Calculations on In2AsAlN4 in I-4 with PBEsol yield a calculated direct gap Eg,dir of 0.550 eV.
Calculations on Ga₇AlP₈ in P3m1 (-1% biaxial strain in the (0001) plane) with HSE06@PBE yield a calculated direct gap Eg,dir of 2.424 eV.
Calculations on a two-dimensional structure of WMoS₄ (+3% uniaxial strain in its plane, at right angles to a shortest lattice vector) with PBE yield a calculated direct gap Eg,dir of 1.681 eV.
Calculations on CrO₃ in Ama2 (+1.5% uniaxial strain along [001]) with HSE06 (remark: doubtful: the step to a band edge, which was taken from another method's bands, may not hold here) yield a calculated direct gap Eg,dir of 3.341 eV. Experiment gives unstrained CrO3 (Ama2) an optical gap of 2.0 eV.
With PBEsol, we obtain for θ-Al₂O₃ in C2/m (-4.5% biaxial strain in the (001) plane) a calculated direct gap Eg,dir of 5.247 eV. Measurements on unstrained Al2O3 (corundum, R-3c) find a band gap of 9.1 eV (300 K, normal-incidence specular reflectance).
Calculations on WMo₂Si₆ in C222 (+1.5% biaxial strain in the (010) plane) with HSEsol yield a calculated direct gap Eg,dir of 1.063 eV.
With PBEsol, we obtain for Zn₃SO₂ in Cmc2₁ a calculated direct gap Eg,dir of 1.127 eV.
Calculations on KLaSn₂O₆ in P4/mmm (+2.4% biaxial strain in the (001) plane) with vdW-DF-cx yield a calculated direct gap Eg,dir of 1.729 eV.
With PBE, we obtain for YInAl₂N₄ in Cm a calculated direct gap Eg,dir of 1.751 eV.
With HSE06, we obtain for CdZnS₂ in P4̄m2 (+1% uniaxial strain along [110]) a calculated direct gap Eg,dir of 2.346 eV.
With vdW-DF2, we obtain for Mo₂Se₃Te in Imm2 (+0.75% biaxial strain in the (010) plane) a calculated direct gap Eg,dir of 0.839 eV. When Mo2Se3Te (alloy, P63/mmc) is measured, the optical gap is 1.42 eV (1 layer, photoluminescence peak).
Calculations on Te₂GeO₆ in P2₁/c (+3% uniaxial strain along [001], other dimensions held) with PBEsol yield a calculated direct gap Eg,dir of 3.835 eV.